Simulation summary

Task: estimate the HSE result for Nb3In in Cmmm (remark: doubtful: it includes the strain energy of another functional's geometry).
Answer: E_form 0.0 eV atom⁻¹

Q: What does GW (G0W0@r²SCAN) give for SrAl2S4 in I422 (-0.8% biaxial strain in the (110) plane)?
A: The calculated direct gap Eg,dir is 5.754 eV.

Q: What does GGA-PBEsol give for B2GaO6Sr in R-3 (under biaxial strain of +1% in the (0001) plane, other dimensions fixed)?
A: The DOS within ~0.2 eV of EF is 0.727 states/eV per atom, the strain energy Es is 2.199 meV atom⁻¹ and the mean biaxial stress (tension positive) is 2.905 GPa.

Task: estimate the PET-OMAD-S (machine-learned potential) result for Ba2SiZn3 in P-6m2 (remark: without LO-TO splitting).
Answer: highest optical phonon frequency at Γ 268 1/cm

When Cu2GeSe3 (Cc) is measured, the formation enthalpy is -173.9 kJ/mol (powder, 298 K, EMF with a solid Cu+ electrolyte).
Q: What does SCAN+rVV10 give for Cu2GeSe3 in Cc (remark: doubtful: it includes the strain energy of another functional's geometry)?
A: The E_form is -0.3 eV atom⁻¹.

Task: estimate the PET-OMat-S (machine-learned potential) result for C5Mo2Si3 in R3m ((0001) plane strained biaxially by +2%) (remark: without LO-TO splitting).
Answer: highest optical phonon frequency at Γ 805 1/cm

Q: What does HSE give for CdGa4P4Te in R3m?
A: The calculated direct gap Eg,dir is 0.735 eV.

Task: estimate the r²SCAN result for GaLa3O in P4/mmm.
Answer: ρλ product along [001] 21.45 10⁻¹⁶ Ω m²

Q: What does GGA-PBEsol give for Sc3RhNi2 in P4/mmm?
A: The E_form is -0.7 eV atom⁻¹.

Q: What does GGA-PBEsol give for Hf5NbPd2 in I4/mmm?
A: The incompressibility is 144 GPa.

Task: estimate the N12 result for AuMoRu in Fmm2.
Answer: DOS within ~0.4 eV of EF 0.814 states/eV per atom

Task: estimate the GGA-PBEsol result for ordered Pd4Te0.5S0.5 in P-4 ((001) plane strained biaxially by -2.4%).
Answer: lowest optical phonon frequency at Γ (imaginary shown as negative) 62.13 1/cm

Task: estimate the HISS result for ordered Ge0.25Si0.75 in P2/m ((010) plane strained biaxially by -1%).
Answer: calculated electronic band gap 0.9 eV

When LaAsO4 (P21/c) is measured, the formation enthalpy is -1556.9 kJ/mol (298 K).
Task: estimate the GGA-PBEsol result for LaAsO4 in I41/a.
Answer: E_form -2.4 eV atom⁻¹

Q: What does HSE give for Mg2CdZnO4 in R3m?
A: The calculated electronic band gap is 3.1 eV.

Task: estimate the PET-OMat-S (machine-learned potential) result for TaPdGe in P-6m2.
Answer: second-order elastic constant C44 69.24 GPa, Voigt-Reuss-Hill Poisson ratio ν_VRH 0.346, polycrystalline longitudinal sound velocity 4.613 km/s, S-wave velocity of the polycrystalline material 2.237 km/s and θD from the mean sound velocity 296.7 K